Simulation summary

Q: What does HSE give for BeS (No. 62)?
A: The calculated bandgap energy is 4.73 eV.
Experimentally, BeS (F-43m) has a band gap of 5.5 eV.

Q: What does r²SCAN+rVV10 give for Ba$_3$O$_2$ (No. 109)?
A: The volume is 36.4 Å³ per atom.

Task: estimate the the study of a defect (r²SCAN, against HSE06's band edges) result for a F atom occupying a N lattice site in GaAlN$_2$ (No. 156).
Answer: defect formation enthalpy at mid-gap E$_F$ under the growth conditions most favourable to the defect 2.29 eV

Q: What does r²SCAN give for LiMg7B16 (P6/mmm)?
A: The r2SCAN full-QHA average linear CTE at 300 K is 9.6 ×10⁻⁶ K⁻¹ and the proportion of the positive part of the thermal expansion coefficient α at 300 K cancelled by phonons with Grüneisen parameter γ < 0, from the r2SCAN functional is 0.00 %.

Q: What does r²SCAN give for Sc$_2$CoGa (No. 38)?
A: The theoretical density is 5.04 g/cm³, the formation energy with respect to competing phases is 137 meV atom⁻¹, the cohesive energy E$_c$ is 4.30 eV atom⁻¹ and the DOS at the Fermi level is 0.86 per eV per atom.

Task: estimate the r²SCAN result for a (105)-oriented NaNi$_2$Si$_2$ surface (No. 139) (nonmagnetic calculation).
Answer: surface energy σ 1.07 J m-2

Task: estimate the r²SCAN result for a (210)-oriented MnRhGe surface (No. 62).
Answer: vacuum work function 4.48 eV

Task: estimate the r²SCAN result for Zr$_3$Ti$_2$Ge$_3$ (No. 193).
Answer: magnetic moment 0.00 μB per atom

Task: estimate the r²SCANh result for Y$_7$As$_3$Se$_6$ (No. 162).
Answer: magnetic moment 0.00 μB per atom

Q: What does r²SCAN+rVV10 give for Cs$_3$AsO$_3$ (No. 198)?
A: The volume is 25.2 Å³ per atom.

Task: estimate the r²SCAN result for CsBaAu3 (Cmcm).
Answer: theoretical density 8.84 g/cm³, formation energy with respect to competing phases 36 meV atom⁻¹, cohesive energy E$_c$ 3.18 eV atom⁻¹ and DOS at the Fermi level 0.25 per eV per atom

Q: What does r²SCAN+rVV10 give for Tb7Cu3Te12 (P1)?
A: The formation energy from the elements is -1.34 eV atom⁻¹.

Task: estimate the r²SCAN result for Sr$_5$Ga$_2$Ge (No. 140) (remark: the magnetic order is undecided).
Answer: maximum on-site magnetic moment 0.07 Bohr magnetons, magnetization 0.06 T and absolute DOS spin polarization at E$_F$ 62 %

Task: estimate the r²SCAN result for Ti$_9$Fe$_4$Ir$_3$Bi$_2$ (No. 99) (remark: the magnetic order is undecided).
Answer: maximum on-site magnetic moment 2.79 Bohr magnetons, magnetization 0.20 T, absolute DOS spin polarization at E$_F$ 31 % and FM stabilisation energy against the most favourable competing order 3 meV per magnetic atom

Q: What does r²SCAN give for Hf2Ru4SnGe (P4/mmm)?
A: The magnetic moment is 0.00 μB per atom.

Q: What does HSE give for AlHfTaO$_6$ (No. 60)?
A: The calculated bandgap energy is 5.30 eV.

Task: estimate the r²SCAN result for a (0001)-oriented Ru$_3$Zn$_2$ surface (No. 164).
Answer: vacuum work function 4.54 eV

Q: What does r²SCAN give for Ca$_6$Ga$_2$O (No. 14)?
A: The shear modulus is 17 GPa and the E is 43 GPa.

Task: estimate the r²SCAN+rVV10 result for As$_2$S$_3$ (No. 199).
Answer: minimum energy separation to the next conduction band for states near the CBM 0.00 eV, minimum directional electron effective mass 1.40 m0, m*$_e$ along the heaviest axis 1.40 m0, absolute CBM offset between spin channels 0.00 eV, vertical energy gap from the conduction band edge to the next band up 0.15 eV and minimum energy spacing between the highest and second-highest valence bands near the band edge 0.00 eV

Q: What does r²SCAN give for Co3Ni2Pt (P-1)?
A: The maximum on-site magnetic moment is 2.04 Bohr magnetons, the magnetization is 1.26 T, the absolute DOS spin polarization at E$_F$ is 68 % and the FM stabilisation energy against the most favourable competing order is 35 meV per magnetic atom.

Task: estimate the r²SCAN result for a (031)-oriented RhHf$_7$V$_7$W$_5$O$_{48}$ surface (No. 1) (on: cation).
Answer: E$_{ads}$(NH$_3$) on a metal or metalloid ion -2.41 eV

Task: estimate the r²SCAN result for Pb$_2$Hf$_3$O$_8$ (No. 12).
Answer: theoretical density 8.67 g/cm³, formation energy with respect to competing phases 81 meV atom⁻¹ and cohesive energy E$_c$ 6.58 eV atom⁻¹

Task: estimate the r²SCAN+rVV10 result for SiSe2 (P2/c).
Answer: formation energy from the elements -0.49 eV atom⁻¹
Measurements on SiSe2 (Ibam) find a formation enthalpy of -180 kJ/mol (298 K, thermochemical tables).

Q: What does HSE give for CuGaSiSe$_4$ (No. 82)?
A: The calculated lowest direct bandgap is 1.78 eV, the calculated energy gap including spin-orbit interaction is 1.66 eV, the theoretical density is 4.93 g/cm³ and the formation energy with respect to competing phases is 45 meV atom⁻¹.
In the lab, CuGaSiSe4 (tetragonal) shows a density of 4.71 g/cm³ (calculated from X-ray cell).